Calculated properties

## tetragonal TiAlCo₂ (P4/mmm)
mBEEF results
net spin moment: 0.3 Bohr magnetons per atom
measured: TiAlCo2 (Fm-3m): net moment 0.185 μB/atom

## hexagonal TiPtIn (P6̄2m)
MACE-MPA-0 (machine-learned potential) results
bulk modulus B: 142 GPa